Computed values

[WC] PbSrSe2 in P4/mmm, no. 123: theoretical VBM–CBM gap = 0.81 eV
[BEEF-vdW] SrCaMg4Si2Sn2 in Amm2, no. 38, in the unit cell of SrCaMg4Ga2Sn2: theoretical VBM–CBM gap = 0.00 eV
[DD-r2SCANH] ZnSr2O2Cl2 in C2/m, no. 12: theoretical VBM–CBM gap = 7.02 eV [expt.: ZnSr2O2Cl2 (I4/mmm): band gap = 3.66 eV (powder, 295 K, diffuse reflectance)]
[GGA-PBEsol] MgTiPtPd in F-43m: theoretical VBM–CBM gap = 0.00 eV
[BEEF-vdW] zirconium ditelluride (ZrTe2) in R-3m, no. 166: theoretical VBM–CBM gap = 0.00 eV
[HSE06] YRhIn2 in Cmcm, +1.6% biaxial strain in the (100) plane: theoretical VBM–CBM gap = 0.00 eV
[HSE06] SnPtSeS2 in C2/m, no. 12, biaxially strained by -2.25% in the (010) plane, cell otherwise fixed: theoretical VBM–CBM gap = 2.01 eV
[optB86b-vdW+U] Cd5ZnSe6 in P3m1, on the lattice of Cd5ZnS6: theoretical VBM–CBM gap = 0.78 eV